DFT results

[PET-OMat-S (machine-learned potential)] InS (space group P-6m2) (remark: doubtful: it includes the strain energy of another functional's geometry): formation enthalpy = -0.53 eV per atom [lab value: InS (Pnnm): formation enthalpy = -140 kJ/mol (298 K, thermochemical tables)]
[optB88-vdW] I-AuBr (space group I41/amd), +3% biaxial strain in the (001) plane: me* = 0.66 m_0
[PET-MAD-S 1.6 (machine-learned potential)] AlLa₃C (space group Pm-3m, cubic), under biaxial strain of +3% in the (001) plane: strain-induced change in total energy = 20.53 meV/atom, mean biaxial stress (tension positive) = 3.715 GPa
[PET-OMat-S (machine-learned potential)] bcc potassium: compression modulus = 4 GPa [lab value: bulk modulus = 3.2 GPa (experimental value quoted from Kittel's table)]
[PBE] Al₂YLaO₆ (space group I-42m, tetragonal), under biaxial strain of -1% in the (001) plane: relative change in the (001) interplanar spacing = 0.760 %
[RPBE] Zr₃HfN₄ (space group P-6m2, hexagonal): V/N = 12.3 Å³ per atom
[PBE] HfTiC₂ (space group P4/mmm, tetragonal): V/N = 11.5 Å³ per atom
[Stillinger-Weber (force field)] CdZnSSe (space group P3m1), +1.2% uniaxial strain along [0001]: frequency of the lowest Γ-point optical mode (negative values denote imaginary frequencies) = 93.32 cm^-1
[B3LYP] Ti₂HfPb₃O₉ (space group P4/mmm, tetragonal): calculated smallest valence-to-conduction band gap at the same k-point = 3.250 eV
[r²SCAN] SnSiO₄ (space group Pmma, orthorhombic), in the GeSiO₄ lattice: average nearest-neighbor distance ⟨dNN⟩ = 1.618 angstrom, Sn-site bond length averaged over the 4 nearest neighbours = 1.796 angstrom
[PBEsol] La₂O₃ (lanthanum oxide) (space group P6/mmm, hexagonal), initial structure: P321: total (electronic + ionic) dielectric constant = 20.1 [lab value: La2O3 (hexagonal, P-3m1): static permittivity = 30]
[PET-OMAD-S (machine-learned potential)] InN (indium nitride) (space group P6₃/mmc, hexagonal): compression modulus = 162 GPa [lab value: InN (wurtzite, P63mc): bulk modulus = 125 GPa (X-ray diffraction)]
[PBEsol] InScYN₃ (space group Cmcm, orthorhombic): energy relative to the I4mm ordering = 8.301 meV/atom
[PBE+D3(BJ)] Ge₃SiO₈ (space group C2/m, monoclinic), uniaxially strained by +2.25% along [100]: me* = 0.28 m_0
[LDA] ZrTiO₄ (zirconium titanate) (space group Cmmm, orthorhombic): V/N = 11.3 Å³ per atom
[LDA] Ni₂CoFe (space group Cmmm, orthorhombic): magnetic moment = 1.40 μ_B/atom
[MACE-MPA-0 (machine-learned potential)] Co₄AlTa (space group F-43m, cubic): compression modulus = 218 GPa
[PET-MAD-S 1.6 (machine-learned potential)] Hg₃NF₃ (space group Pm-3m, cubic): formation enthalpy = -0.64 eV per atom
[LDA] Ni (nickel): DOS within ~0.2 eV of EF = 1.609 states/eV per atom, average Fermi velocity = 2.926 10⁵ m/s, spin polarization near EF = -78.54 %, largest local magnetic moment (spin contribution) = 0.639 μB [lab value: ordered moment = 0.6 μB (fcc, for Ni, 0 K, neutron diffraction)]
[PBEsol] VLi₂Se₂ (space group Fmm2, orthorhombic), under biaxial strain of +1% in the (001) plane: calculated electronic band gap = 0.00 eV
[LDA] GaTe, sheet: reciprocal of the direction-averaged inverse hole effective mass = 0.323 m_0
[r2SCAN+D3(BJ)-ATM] spinel Y2CdS4 (space group Fd-3m), at 0.5 GPa (remark: without LO-TO splitting): ω_max(Γ) = 344 cm^-1
[HSE06@PBE] Ge₃Si₃N₈ (space group R-3m, rhombohedral), uniaxially strained by +3.6% along [1-100]: calculated electronic band gap = 2.67 eV
[rev-vdW-DF2] SnPbS₂ (space group Pmc2₁, orthorhombic): calculated electronic band gap = 0.85 eV [lab value: SnPbS2 (Pnma): optical gap = 1.05 eV]